{"formula": "Hf2InC MAX phase", "case": "ε_[1-100] = -1.2%, uniaxial", "xc": "SevenNet-0 (machine-learned potential)", "atomic volume [Å³ per atom]": 17.8}
{"formula": "TaTe2", "sg": "P6_3/mmc", "measured": "TaTe2 (C2/m): volume 26.32 Å³/atom (diffraction)", "xc": "LDA", "atomic volume [Å³ per atom]": 25.6}
{"formula": "rock salt SnS", "measured": "volume 24.39 Å³/atom (diffraction)", "xc": "PBEsol", "atomic volume [Å³ per atom]": 23.5}
{"formula": "Au2In3Sb", "sg": "R3m", "case": "-1.5% equibiaxial strain in (0001)", "xc": "PBE", "atomic volume [Å³ per atom]": 25.7}
{"formula": "ordered Si1.5Ge0.5C", "sg": "Cmc2_1", "xc": "PBEsol", "atomic volume [Å³ per atom]": 13.1}
{"formula": "Sn3Ge4Te7", "sg": "C2/m", "case": "+3% equibiaxial strain in (010)", "xc": "r2SCAN", "atomic volume [Å³ per atom]": 30.3}
{"formula": "L12 Ni3Fe", "sg": "Pm-3m", "measured": "volume 11.14 Å³/atom (diffraction)", "xc": "MACE-MPA-0 (machine-learned potential)", "atomic volume [Å³ per atom]": 11.2}
{"formula": "beta-Ge3N4", "sg": "P6_3/m", "case": "ε_[1-100] = +0.75%, uniaxial", "xc": "PBE", "atomic volume [Å³ per atom]": 13.0}
{"formula": "MoPt2Si3", "sg": "Pmc2_1", "case": "ε_[001] = -1.5%, uniaxial", "measured": "unstrained MoPt2Si3 (Pmc21): volume 14.57 Å³/atom (293 K, diffraction)", "xc": "PBEsol", "atomic volume [Å³ per atom]": 14.4}
{"formula": "Ta2Zr4CN5", "sg": "P3m1", "xc": "PBE", "atomic volume [Å³ per atom]": 12.2}
{"formula": "TiTaO4", "sg": "Cmmm", "case": "+0.5% biaxial strain in the (100) plane", "xc": "PBEsol", "atomic volume [Å³ per atom]": 11.2}
{"formula": "ordered Ga0.625Al0.375N", "sg": "Cm", "case": "ε_[001] = +2%, uniaxial", "xc": "PET-OMat-S (machine-learned potential)", "atomic volume [Å³ per atom]": 11.4}
{"formula": "L12 PdCu3", "sg": "Pm-3m", "case": "-1% equibiaxial strain in (111)", "measured": "unstrained PdCu3 (Pm-3m): volume 12.56 Å³/atom (diffraction)", "xc": "WC", "atomic volume [Å³ per atom]": 12.2}
{"formula": "Ti2Ta3Nb3C4", "sg": "P3m1", "case": "ε_[0001] = -0.5%, uniaxial", "xc": "PET-OMat-S (machine-learned potential)", "atomic volume [Å³ per atom]": 13.9}
{"formula": "ScAlAs2", "sg": "P4/mmm", "xc": "PBE", "atomic volume [Å³ per atom]": 20.0}
{"formula": "Al3As2P", "sg": "P3m1", "xc": "PET-MAD-S 1.6+D3(BJ) (machine-learned potential)", "atomic volume [Å³ per atom]": 21.8}
{"formula": "InBr3", "sg": "R-3", "measured": "InBr3 (C2/m): volume 30.33 Å³/atom (diffraction)", "xc": "rev-vdW-DF2", "atomic volume [Å³ per atom]": 31.2}
{"formula": "CdZn3O4", "sg": "P-4m2", "xc": "PBEsol", "atomic volume [Å³ per atom]": 12.8}
{"formula": "WN", "sg": "P6_3/mmc", "case": "-1.5% equibiaxial strain in (0001)", "measured": "unstrained WN (P-6m2): volume 10.23 Å³/atom (diffraction)", "xc": "r2SCAN", "atomic volume [Å³ per atom]": 9.9}
{"formula": "AgAu4Pd", "sg": "P-6m2", "case": "at a pressure of 3 GPa", "xc": "EAM (force field)", "atomic volume [Å³ per atom]": 16.5}
{"formula": "NiPd", "sg": "P-6m2", "xc": "PBE", "atomic volume [Å³ per atom]": 13.4}
{"formula": "AuIn", "sg": "P3m1", "xc": "PBEsol", "atomic volume [Å³ per atom]": 22.4}
{"formula": "ZrPdSe4", "sg": "P2/m", "xc": "rev-vdW-DF2", "atomic volume [Å³ per atom]": 22.6}
{"formula": "ordered WSe0.75Te1.25", "sg": "Pm", "case": "+0.5% equibiaxial strain in (001)", "xc": "PBE+D3(BJ)", "atomic volume [Å³ per atom]": 23.1}
{"formula": "rutile TiO2", "sg": "P4_2/mnm", "case": "-1.5% equibiaxial strain in (100)", "measured": "unstrained TiO2 (P42/mnm): volume 10.41 Å³/atom (diffraction)", "xc": "optB86b-vdW", "atomic volume [Å³ per atom]": 10.4}
{"formula": "MgPt2In3", "sg": "R3m", "xc": "PBE", "atomic volume [Å³ per atom]": 22.2}
{"formula": "ferroelectric LiTaO3", "case": "ε_[11-20] = +0.5%, uniaxial", "measured": "unstrained LiTaO3 (R3c): volume 10.57 Å³/atom (293 K, diffraction)", "xc": "PBEsol", "atomic volume [Å³ per atom]": 10.6}
{"formula": "Pb5STe4", "sg": "I4/mmm", "case": "+1.5% uniaxial strain along [100]", "xc": "PBE", "atomic volume [Å³ per atom]": 34.0}
{"formula": "LaMnSi", "sg": "P4/nmm", "case": "(001)-layered antiferromagnetic order", "xc": "PBEsol", "atomic volume [Å³ per atom]": 19.8}
{"formula": "kieserite-type MgH2SeO5", "xc": "PBEsol", "atomic volume [Å³ per atom]": 10.7}
{"formula": "ordered Ge0.5Si0.5O2", "sg": "I-4m2", "xc": "PBEsol", "atomic volume [Å³ per atom]": 9.6}
{"formula": "ZnHg5Te6", "sg": "P31m", "xc": "PET-OMAD-S (machine-learned potential)", "atomic volume [Å³ per atom]": 33.4}